Compound  Symmetry  Case  Method  V/N [Å3/atom]  experiment
Se  P3_121  [11-20] axis strained uniaxially by -2%  LDA  23  unstrained Se (P3221): volume 27.10 Å³/atom (diffraction)
GaAlN2  P3m1  -0.75% uniaxial strain along [0001]  PET-OMat-S (machine-learned potential)  11  -
cubic Laves phase ZrZn2  -  -  SevenNet-0 (machine-learned potential)  17  volume 16.86 Å³/atom (diffraction)
HfSnO4  R-3m  under 7.5 GPa pressure  PET-MAD-S 1.6 (machine-learned potential)  11  -